Calculated properties

TaIr7 in Fm-3m, cubic, H_i (q = 0) center, 32 atoms/cell | HSE | DOS within ~0.4 eV of EF: 0.540 states/eV per atom
Na2PtS2(010) slab in Immm, orthorhombic, 16.5-Å-thick slab | HISS+SOC | calculated direct gap Eg,dir: 2.057 eV
Hg2Zn3Se2Te3 in Cm, monoclinic, O_i (q = 0) center, 30 atoms per supercell, pure elements as reference | r2SCAN+D3(BJ) (remark: doubtful: it includes the strain energy of another functional's geometry) | energy of formation: -0.41 eV
TaCo(010) slab in Cmcm, orthorhombic, 8.3-Å-thick slab | SOGGA | calculated band-gap energy: 0.00 eV
La2O3 in R-3c, (0001) surface, 7.7 Å film | r2SCAN+D4 | calculated band-gap energy: 2.83 eV [experiment: bulk La2O3 (P-3m1): band gap = 5.5 eV (optical edge)]
FeIr2Rh, (100) film, about 8 Å thick ({110} on the underlying tetragonal axes), with Co for the outermost Fe | HSE | magnetic moment: 0.99 μB per atom
Pb6S2SeTe3 in C2/m, monoclinic, V_S (q = 0) center, 36 atoms/cell | HSE | calculated maximum gap around the Fermi energy: 0.326 eV | calculated energy separation between the highest filled and lowest empty states: 0.288 eV
YGaF6(001) slab in Fm-3m, cubic, 4.1-Å-thick slab | HSE | E_vac − E_CBM: 3.35 eV
ScCu2O4 in C2/c, La substituting for Sc, 1 in 4 | r²SCAN | length of lattice vector a: 7.688 Å | lattice constant b: 9.471 Å | c: 5.502 Å | mean distance between the dopant and its 8 nearest neighbours: 2.485 Å | ΔV_atom/V_atom: 5.432 %
NiMoO4 in Cmcm, (110) surface, 14.1 Å film | HSE | ionization potential: 6.33 eV
Cd3Zn2S2Te3(11-20) slab in R3m, rhombohedral, 8.5-Å-thick slab | Stillinger-Weber (force field) | specific surface energy: 0.64 J/m²
PuSbTe(100) slab in P4/nmm, tetragonal, 10.7-Å-thick slab | GGA-PBEsol | DOS within ~0.2 eV of EF: 2.743 states/eV per atom | spin polarization near the Fermi level: 87.17 % | maximum local spin moment: 4.988 μ_B